DFT results

1. Tm₂SeS₂ [C2, monoclinic]: DFT-r2SCAN volume per atom 25.2 Å³/atom
2. Tb3Ga [I-42m], no spin: DFT-r2SCAN volume per atom 28.2 Å³/atom
3. mercury(II) telluride [Pnma, orthorhombic]: DFT-HSE06 theoretical lowest direct bandgap 1.67 eV [measured: HgTe (F-43m): band gap 0 eV (a semimetal, at an unstated temperature)]
4. Li₉BN₄ [C2/m, monoclinic]: DFT-r2SCAN volume per atom 10.0 Å³/atom
5. Mn₂PaP₂ [Pnma, orthorhombic]: DFT-PBE volume per atom 15.5 Å³/atom
6. Mn5FeGa2 [P-4m2]: DFT-r2SCAN heat of formation -0.14 eV/atom
7. In₂BaPo₄ [Cccm, orthorhombic]: DFT-r2SCAN heat of formation -0.79 eV/atom
8. YbBrF [P4/nmm, tetragonal]: r²SCAN+D4 volume per atom 19.9 Å³/atom